DFT results

perovskite ErScO₃ by HSE06 (remark: 4f levels left out) -> theoretical E_gap 6.39 eV
Ga₄SnTeSe₃ [Pnma, #62] by r2SCAN+rVV10 -> theoretical E_gap 1.57 eV
thenardite-type Ag₂SO₄ by HSE06 -> theoretical E_gap 3.01 eV; vs expt.: band gap = 3.86 eV (orthorhombic, powder, 300 K, UV-vis-NIR diffuse reflectance)
BaCuPb [P63/mmc] by r2SCAN -> theoretical E_gap 0.00 eV
beta-ZrNCl by HSE06 with spin-orbit coupling -> theoretical E_gap 2.73 eV; vs expt.: band gap = 3.0 eV
MgBeAlCl₇ [R3, #146] by r2SCAN+rVV10 -> theoretical E_gap 6.08 eV
Zn₂As₃Br [C2/c, #15] by HSE06 -> theoretical E_gap 1.97 eV
antiperovskite Sc₃InC [Pm3̄m, #221] by r2SCAN -> theoretical E_gap 0.00 eV
PbAu₂(CN)₄ [I4/mmm, #139] by HSE06 -> theoretical E_gap 0.67 eV
CaAgBi [Pnma] by r2SCAN -> theoretical E_gap 0.00 eV
Tl₂SnF₆ [P3̄m1, #164] by HSE06 -> theoretical E_gap 5.35 eV
YHO [Pnma] by HSE06 -> theoretical E_gap 3.97 eV; vs expt.: YHO (fcc): optical gap = 3.6 eV (film, direct allowed transitions, approximate value)